We ran r2SCAN+D4 on Y2CdSeS3 (space group R-3m) and found that its computed band gap is 1.34 eV.
We ran r2SCAN on CsUOCl4 (space group #124) and found that its volume is 32.5 Å³/atom.
When AgVF7 (space group #4) is calculated with r2SCAN+U, the largest atomic moment is 0.48 μB, the magnetisation is 0.00 T and the lead of parallel spins over the best other order is -54.3 meV per magnetic atom.
We ran r2SCAN on anosovite-type tritantalum pentanitride and found that its volume is 12.8 Å³/atom. In the lab, Ta3N5 (Cmcm) shows a volume of 12.82 Å³/atom (diffraction).
When Bi4Th3O11I2 (space group #8) is calculated with r2SCAN+rVV10, the volume is 18.2 Å³/atom.
We ran r2SCAN+rVV10 on Tl2Hg3Se3S (space group #2) and found that its density is 8.69 g/cm³, its energy above competing phases is 1 meV/atom and its cohesive energy is 2.34 eV/atom.
We ran PBE on La2SnO2S3 (space group C2/m) and found that its density is 4.68 g/cm³, its energy above competing phases is 55 meV/atom and its cohesive energy is 5.45 eV/atom. When La2SnO2S3 (orthorhombic) is measured, the density is 5.37 g/cm³ (single crystal, calculated from lattice parameters).
We ran r2SCAN on LaCo5H3 (space group Amm2) and found that its volume is 10.8 Å³/atom.
When Li6Hg2S5 (space group #12) is calculated with r2SCAN, the bulk modulus is 16 GPa.
When Mg2NiRhO6 (space group #146) is calculated with r2SCAN+U, the magnetic moment is 0.10 μB/atom.
When KCaBi (space group P4/nmm) is calculated with PBE, the density is 3.83 g/cm³, the energy above competing phases is -63 meV/atom and the cohesive energy is 2.48 eV/atom.
When Ca2NbO4 (space group Cmmm) is calculated with r2SCAN, the density is 3.84 g/cm³, the energy above competing phases is 155 meV/atom and the cohesive energy is 6.14 eV/atom.
We ran HSE06 on AuP (space group Cmcm) and found that its computed least direct gap is 0.84 eV.
When RbMnCl4 (space group #148) (transition: Curie) is calculated with r2SCAN+U fit to orders, mean field, the mean-field Curie temperature by the fit to orders is 395 K.
When AlB3O6 (aluminium metaborate) (space group #4) is calculated with r2SCAN+rVV10, the volume is 8.5 Å³/atom.
When Ba3In2S5Cl2 (space group #44) is calculated with r2SCAN+rVV10, the volume is 29.9 Å³/atom.
We ran r2SCAN on BaGaSn (space group #187) and found that its density is 5.66 g/cm³, its energy above competing phases is -7 meV/atom, its cohesive energy is 3.39 eV/atom and its states at Fermi level is 0.40 per eV per atom.
When Ta5B4C2 (space group #71) is calculated with PBE, the density is 13.60 g/cm³, the energy above competing phases is 7 meV/atom, the cohesive energy is 8.10 eV/atom and the states at Fermi level is 0.33 per eV per atom.
We ran r2SCAN+rVV10 on CrSCl (chromium thiochloride) (space group #51) and found that its computed band gap is 0.77 eV.
We ran r2SCAN on Sc2Co (space group I4/mcm) (no spin) and found that its density is 4.46 g/cm³ and its states at Fermi level is 1.11 per eV per atom.
We ran HSE06 on α-trimagnesium dibismuthide and found that its computed least direct gap is 0.38 eV.
We ran r2SCAN+U on TlMnO3 (space group R-3) and found that its largest atomic moment is 3.80 μB, its magnetisation is 0.80 T, its size of the spin polarisation at Fermi level is 78 % and its lead of parallel spins over the best other order is 78 meV per magnetic atom.
When NaPdCrF6 (space group P42nm) is calculated with r2SCAN+U, the density is 4.25 g/cm³.
We ran r2SCAN on GdNbN2 (space group R-3m) and found that its shear modulus is 142.1 GPa and its Young's modulus is 355 GPa.
We ran r2SCAN on Mg3Ti2O7 (space group #2) and found that its volume is 11.2 Å³/atom.
We ran r2SCAN on PaNiP (space group #187) and found that its density is 10.62 g/cm³, its energy above competing phases is -124 meV/atom, its cohesive energy is 5.98 eV/atom and its states at Fermi level is 0.21 per eV per atom.
When LiV2F6 (space group #163) is calculated with r2SCAN, the density is 3.80 g/cm³, the energy above competing phases is 15 meV/atom, the cohesive energy is 5.02 eV/atom and the states at Fermi level is 0.46 per eV per atom.
When β-NaFeO2-type lithium gallium sulfide (wavelength: 2090) is calculated with crystal optics for second-harmonic generation (r2SCAN's bands, shifted to HSE06's gap), the walk-off of the best phase-matched direction at 2090 nm is 1.2 degrees, the birefringence at 2090 nm is 0.041 and the shortest phase-matched harmonic is 653 nm.
When ZrNi3B2 (space group #191) is calculated with r2SCAN, the largest atomic moment is 0.33 μB, the magnetisation is 0.28 T, the size of the spin polarisation at Fermi level is 34 % and the lead of parallel spins over the best other order is 7.5 meV per magnetic atom.
We ran PBE0 on Cs2LiAlCl6 (space group #225) and found that its computed least direct gap is 6.10 eV and its density is 3.27 g/cm³.
We ran r2SCAN on CaMg3Cd2P4 (space group #164) and found that its magnetic moment is 0.00 μB/atom.
We ran r2SCAN on NaZnAs (space group #187) and found that its formation energy is -0.50 eV/atom.